First-principles data

PtCoFe2 (Pmmm)
functional: MACE-MPA-0 (machine-learned potential)
lowest Γ-point phonon frequency excluding acoustic modes (imaginary reported as negative): 115.5 1/cm

Sn2Si3Ge4C (P3m1), at a pressure of 4 GPa
functional: DFT-PBE
atomic volume: 21 Å³/atom

NaKHgTe2 (P-4m2), on the lattice of NaAgHgTe2
functional: PBE0
calculated energy band gap: 1.8 eV

Zr2HfCN2 (Immm)
functional: DFT (r2SCAN)
calculated energy band gap: 0.0 eV

CdZnTe2 (P-4m2)
functional: HSE06@PBE
calculated energy band gap: 1.7 eV

AlGa2P2As (P3m1)
functional: HSE06@PBE
calculated energy band gap: 2.0 eV

InSbSe2Te (R3m)
functional: PET-OMat-S+D3(BJ) (machine-learned potential)
C44: 9.84 GPa
Poisson's ratio (Hill): 0.344

Sc2ZnS2Se2 (Cmm2), lattice fixed to that of ZnAl2S2Se2
functional: DFT (LDA)
⟨d_NN⟩: 2.329 angstrom
mean distance d_avg of the 4 nearest atoms from the Sc site: 2.425 angstrom

Na4H3F (P4/mmm)
functional: BLYP+D3(BJ)
lowest Γ-point phonon frequency excluding acoustic modes (imaginary reported as negative): 114.4 1/cm

Mg10TlIn (C2)
functional: DFT (r2SCAN)
atomic volume: 22 Å³/atom

Sc3In2N5 (R-3m), -2% uniaxial strain along [0001]
functional: vdW-DF-C09
electron effective mass m*: 0.38 mₑ

MoTa (Cmmm)
functional: DFT (LDA)
crystal density: 14.39 g/cm3
⟨d_NN⟩: 2.718 angstrom
cell length a: 3.174 angstrom
b-axis lattice constant: 4.562 angstrom
cell parameter along the c axis: 4.414 angstrom
mean distance d_avg of the 8 nearest atoms from the Mo site: 2.748 angstrom

Gd3Ir4As4 (I-43m)
functional: PBE+U
cell length a: 7.696 angstrom

PbGe (F-43m)
functional: MS2
atomic volume: 31 Å³/atom

In4SSe2Te3, 2D sheet, lattice fixed to that of Sb4SSe2Te3
functional: DFT-PBE
remark: doubtful
ionization potential: 4.3 eV

β-tin Si, +2.4% [110] uniaxial strain, lateral dimensions fixed
functional: DFT-PBE
calculated energy band gap: 0.0 eV
measured: unstrained Si (diamond structure, Fd-3m): band gap 1.12 eV

PbSi4CGe4 (Imm2), (001)-plane biaxial strain: +3%, cell clamped out of plane
functional: DFT-PBE
E_strained − E_unstrained: 18.68 meV atom⁻¹
average of the two in-plane principal stresses (tension taken as positive): 4.462 GPa

Rb2CuBiF6 (P4/mmm)
functional: PET-MAD-S 1.6 (machine-learned potential)
lowest Γ-point phonon frequency excluding acoustic modes (imaginary reported as negative): -40.10 1/cm

ZrHfCo4Si4 (Cmmm)
functional: DFT-PBE
remark: doubtful: it includes the strain energy of another functional's geometry
formation energy per atom: -0.8 eV atom⁻¹

Ga4BAs2Sb3 (R3m)
functional: DFT-PBEsol
formation energy per atom: 0.0 eV atom⁻¹

NbAgNa2O4 (P-6m2)
functional: MACE-MPA-0 (machine-learned potential)
remark: without LO-TO splitting
top zone-centre optical mode: 762 1/cm

ScYO3 (P3m1)
functional: DFT-PBE
calculated min. direct gap: 3.912 eV

Ru2NbTi (P4/mmm)
functional: PET-MAD-S 1.6 (machine-learned potential)
C44: 73.28 GPa

CrTaN2 (Imm2)
functional: PW91
atomic volume: 10 Å³/atom

α-GeTe, (11-20) in-plane biaxial strain of -1.6%
functional: DFT (r2SCAN)
atomic volume: 27 Å³/atom
measured: unstrained GeTe (Fm-3m): volume 27.27 Å³/atom (diffraction)

Mo2S3Se (P-3m1), P-3m1 chemical order, 5% hetero-pairs
functional: DFT (LDA)
calculated energy band gap: 0.5 eV
measured: Mo2S3Se (alloy, P63/mmc): optical gap 1.79 eV (1 layer, photoluminescence)

Al2AsSb (P-4m2)
functional: DFT-PBEsol
atomic volume: 26 Å³/atom

Mo3Ti3SiGe2 (P-62m)
functional: DFT-PBEsol
atomic volume: 15 Å³/atom

Y2HfSiO7 (Cm)
functional: LAK
electron effective mass m*: 0.49 mₑ

Zr2Ge2TeO (P4mm)
functional: DFT (r2SCAN)
formation energy per atom: -1.1 eV atom⁻¹

HfSnS4 (P3m1)
functional: PBE+D3(BJ)
crystal density: 5.297 g/cm3
⟨d_NN⟩: 2.557 angstrom
cell length a: 3.631 angstrom
cell parameter along the c axis: 11.68 angstrom
mean distance d_avg of the 6 nearest atoms from the Hf site: 2.543 angstrom

Nb2MoReS8 (Pmm2)
functional: GFN1-xTB (tight binding)
remark: without LO-TO splitting
top zone-centre optical mode: 394 1/cm